Calculated properties

## MnFePtNi [P4mm], -1.6% equibiaxial strain in (110)
MACE-MPA-0 (machine-learned potential) results
cell volume per atom: 13 Å3/atom

## LuCrO3 [Pnma]
PBE+U results
cell volume per atom: 11 Å3/atom

## ordered Si0.5Ge2.5N4 [Pm]
GGA-PBE results
cell volume per atom: 12 Å3/atom

## trechmannite (AgAsS2)
PET-MAD-S 1.6 (machine-learned potential) results
cell volume per atom: 22 Å3/atom
experiment: volume = 21.44 Å³/atom (diffraction)

## LiNiOS [R3m], at 4 GPa
MACE-MPA-0 (machine-learned potential) results
cell volume per atom: 11 Å3/atom

## CGeSi14 [P-42m]
PET-MAD-S 1.6 (machine-learned potential) results
cell volume per atom: 19 Å3/atom

## strontium stannate [Pm-3m], 20 GPa
optB88-vdW results
cell volume per atom: 12 Å3/atom
experiment: SrSnO3 (Pnma) at ambient pressure: volume = 13.13 Å³/atom (diffraction)

## tantalum dioxyfluoride [P4/mmm], under uniaxial strain of -1.2% in the [001] direction
GGA-PBE results
cell volume per atom: 15 Å3/atom

## ZrSnO4 [C2]
r2SCAN meta-GGA results
cell volume per atom: 25 Å3/atom

## PtNi3SiGe3 [Pm], -2.4% equibiaxial strain in (001)
PET-OMat-S (machine-learned potential) results
cell volume per atom: 14 Å3/atom

## LiAg3 [P63/mmc]
GGA-PBE results
cell volume per atom: 17 Å3/atom

## Ba2FeSnO6 [P4/mmm]
PET-OMat-S (machine-learned potential) results
cell volume per atom: 14 Å3/atom

## ordered Ga0.8Al0.2N [R3m]
GFN1-xTB (tight binding) results
cell volume per atom: 13 Å3/atom

## Ca2TiCrO6 [P4/mmm]
GGA-PBE results
cell volume per atom: 11 Å3/atom

## Cs2IBr [P4/mmm]
r2SCAN+D4 results
cell volume per atom: 44 Å3/atom

## ordered Sn0.1Ge0.9 [Imm2]
DFT-LDA results
cell volume per atom: 24 Å3/atom

## Y2HfGeO7 [Cm], +1.6% uniaxial strain along [010]
GGA-PBE results
cell volume per atom: 16 Å3/atom

## ZrRu3C [Pm-3m]
GGA-PBE results
cell volume per atom: 14 Å3/atom

## InAlO3 [P63/mmc], 1.5 GPa
DFT-LDA results
cell volume per atom: 11 Å3/atom

## B-tantalum pentoxide, -1.2% equibiaxial strain in (001)
SevenNet-0 (machine-learned potential) results
cell volume per atom: 12 Å3/atom
experiment: unstrained Ta2O5 (Pmmm): volume = 12.73 Å³/atom (diffraction)

## SiO2 [C2/c], -1.5% uniaxial strain along [001]
non-SCC DFTB (tight binding) results
cell volume per atom: 14 Å3/atom
experiment: unstrained SiO2 (C2/c): volume = 17.22 Å³/atom (diffraction)

## rock-salt zirconium nitride [Fm-3m]
r2SCAN meta-GGA results
cell volume per atom: 12 Å3/atom
experiment: volume = 11.99 Å³/atom (diffraction)

## TiCl2 [P-3m1]
DFT-LDA results
cell volume per atom: 18 Å3/atom

## 2H-tungsten disulfide, under uniaxial strain of -2.25% in the [11-20] direction
DFT-LDA results
cell volume per atom: 17 Å3/atom
experiment: unstrained WS2 (P63/mmc): volume = 17.68 Å³/atom (diffraction)